First-principles data

EAM (force field) run on Al3CuNi2 (Cmmm, orthorhombic), P = 20 GPa (remark: without LO-TO splitting) finished: highest zone-center phonon = 390 cm⁻¹
LDA run on BSi2As (I-42d, tetragonal), P = 4.5 GPa (remark: without LO-TO splitting) finished: highest zone-center phonon = 790 cm⁻¹
r2SCAN run on ordered Ta0.5Nb0.5 (Fd-3m, cubic) (remark: without LO-TO splitting) finished: highest zone-center phonon = 202 cm⁻¹
r2SCAN run on MnCdTe2 (Pmm2, orthorhombic) (remark: not the ground state; without LO-TO splitting) finished: highest zone-center phonon = 196 cm⁻¹
PBEsol+D3(BJ) run on BeTe (F-43m) (remark: without LO-TO splitting) finished: highest zone-center phonon = 495 cm⁻¹; vs experimental value: BeTe (F-43m): highest zone-centre phonon = 461 cm⁻¹ (film, Raman scattering)
PBEsol run on PdRbCsF4 (Pmmm, orthorhombic) (remark: without LO-TO splitting) finished: highest zone-center phonon = 520 cm⁻¹
MACE-MPA-0 (machine-learned potential) run on TiCuB (P-3m1) (remark: without LO-TO splitting) finished: highest zone-center phonon = 771 cm⁻¹
r2SCAN run on LaNi2SbC (Cmcm) (remark: without LO-TO splitting) finished: highest zone-center phonon = 883 cm⁻¹
PBEsol run on In3CuP2Se2 (P-4m2, tetragonal) (remark: without LO-TO splitting) finished: highest zone-center phonon = 322 cm⁻¹
PBEsol run on ordered CsGaBr0.5Cl2.5 (P1, triclinic), (001)-plane biaxial strain: +2% (remark: without LO-TO splitting) finished: highest zone-center phonon = 355 cm⁻¹
r²SCAN+D3(BJ) run on OsO4 (I-42m), at 4 GPa (remark: without LO-TO splitting) finished: highest zone-center phonon = 1034 cm⁻¹
PBEsol run on Al3Ga4P3Sb4 (R3m, rhombohedral), +4.5% shear deformation between [0001] and [1-100] (remark: without LO-TO splitting) finished: highest zone-center phonon = 422 cm⁻¹
PET-MAD-S 1.6 (machine-learned potential) run on AgCuGeS2Te (Cm, monoclinic), (010)-plane biaxial strain: +1.5% (remark: without LO-TO splitting) finished: highest zone-center phonon = 349 cm⁻¹
HSE06 run on rock-salt ScS, +1.2% [110] uniaxial strain (remark: without LO-TO splitting) finished: highest zone-center phonon = 330 cm⁻¹
PBEsol run on Li2NaSb (Fm-3m, cubic) (remark: without LO-TO splitting) finished: highest zone-center phonon = 302 cm⁻¹
r²SCAN+D3(BJ) run on InSb3SeTe5 (R3m), on the lattice of BiSb3SeTe5 (remark: without LO-TO splitting) finished: highest zone-center phonon = 176 cm⁻¹
GFN1-xTB (tight binding) run on Al2InAs3 (Imm2, orthorhombic), (001)-plane biaxial strain: -3.6% (remark: without LO-TO splitting) finished: highest zone-center phonon = 398 cm⁻¹
HSE06 run on PbPd5 (C2/m, monoclinic) (remark: without LO-TO splitting) finished: highest zone-center phonon = 199 cm⁻¹
PET-MAD-S 1.6+D3(BJ) (machine-learned potential) run on SiCl4 (I-42m, tetragonal) (remark: without LO-TO splitting) finished: highest zone-center phonon = 581 cm⁻¹
PBEsol run on Ga2CuAgTe3S (Cm, monoclinic), (001)-plane biaxial strain: +3% (remark: without LO-TO splitting) finished: highest zone-center phonon = 297 cm⁻¹
PET-OMat-S (machine-learned potential) run on Pb2GeSeTe2 (Imm2, orthorhombic) (remark: without LO-TO splitting) finished: highest zone-center phonon = 142 cm⁻¹
LDA run on ordered NaIn0.5Ga0.5Se2 (I-4, tetragonal) (remark: without LO-TO splitting) finished: highest zone-center phonon = 257 cm⁻¹
PBEsol run on MgRb2CsCl5 (Immm, orthorhombic) (remark: without LO-TO splitting) finished: highest zone-center phonon = 293 cm⁻¹
r2SCAN run on WMoO5 (I4mm, tetragonal) (remark: without LO-TO splitting) finished: highest zone-center phonon = 926 cm⁻¹